Simulation summary

With r2SCAN, we obtain for γ-manganese dioxide (C2/m) (remark: not the ground state) a θD from the mean sound velocity of 619.0 K.
With vdW-DF-C09, we obtain for trigonal Ga2Mn2S5 (P-3m1) (non-spin-polarized) a calculated energy gap of 0.00 eV. In the lab, Ga2Mn2S5 (P-3m1) shows a band gap of 1.58 eV (powder, diffuse reflectance).
Calculations on Ca2AuO2Cl (R-3m) (-2% biaxial strain in the (0001) plane) with MS0 (remark: doubtful) yield a hole eff. mass (directional harmonic avg.) of 0.754 m0.
With LDA, we obtain for monoclinic Ag2Au6Mn (C2/m) (biaxial ε∥ = -2.4%, (100) plane) (remark: doubtful) a degree of spin polarisation around EF of -3.17 %.
Calculations on NaAuH2S2 (Pm) with r2SCAN yield an E_f of -0.39 eV per atom.
With PBEsol, we obtain for β-Zn2V2O7 (C2/m) (+1.8% shear strain between [010] and [100]) (remark: doubtful: it relaxed to a cell whose proportions differ from the given one's by over 8%) a calculated energy gap of 1.89 eV.
With PBEsol, we obtain for orthorhombic Co4Fe2GeSi3 (Pmm2) (uniaxial strain ∥ [001]: +2%, transverse dimensions constant) a magnetic moment of 0.45 μB per atom.
With PBEsol, we obtain for tetragonal Ag2Cu2O3 (I41/amd) (under an applied pressure of 6 GPa) (remark: doubtful) a DOS within ~0.4 eV of EF of 0.423 states/eV per atom and a maximum atom-resolved spin moment of 0.124 μ_B.
With PBEsol, we obtain for monoclinic Cr2HfN2Ti (Pm) (applied [100]–[010] shear of +2.25%) a mean distance to the closest neighbouring atom of 1.994 Å, a shortest Cr–X distance (X in the first shell) of 1.939 Å and a longest Cr–neighbour distance in the first coordination sphere of 1.986 Å.
With PBEsol, we obtain for hexagonal GeNiV (P-6m2) a DOS within ~0.2 eV of EF of 1.067 states/eV per atom and an average vF of 1.826 10⁵ m/s.
Calculations on orthorhombic BaCaMg4P4 (Cmmm) with LAK (remark: doubtful: it includes the strain energy of another functional's geometry) yield an E_f of -0.92 eV per atom.
Calculations on orthorhombic Ir7Nb5 (Pmm2) (ε_[010] = +2.4%, uniaxial) with PBEsol yield a DOS within ~0.4 eV of EF of 0.817 states/eV per atom, an energy relative to the unstrained structure of 10.44 meV atom⁻¹ and a uniaxial tensile stress (negative in compression) of 9.081 GPa.
With MACE-MPA-0+D3(BJ) (machine-learned potential), we obtain for Sn6H12N3OP (R3m) an elastic stiffness c44 of 4.27 GPa and a Poisson's ratio (Voigt–Reuss–Hill average) of 0.320.
Calculations on LiNbRhGa (F-43m) with HSE06 yield a calculated min. direct gap of 1.520 eV, a Voigt–Reuss–Hill shear modulus of 88.51 GPa, a polycrystalline Young's modulus (Hill) of 226.5 GPa, an elastic stiffness c11 of 240.6 GPa, an elastic stiffness c12 of 136.2 GPa and an elastic stiffness c44 of 126.1 GPa.
Calculations on cubic manganese aluminum (MnAl) (Pm-3m) ((001) plane strained biaxially by +2.4%, remaining dimensions unchanged) with PBEsol yield a mean distance to the closest neighbouring atom of 2.565 Å, a shortest Al–X distance (X in the first shell) of 2.565 Å and a longest Al–neighbour distance in the first coordination sphere of 2.565 Å.
With MACE-MPA-0 (machine-learned potential), we obtain for monoclinic yttrium disulfide (YS2) (C2/m) an E_f of -1.72 eV per atom.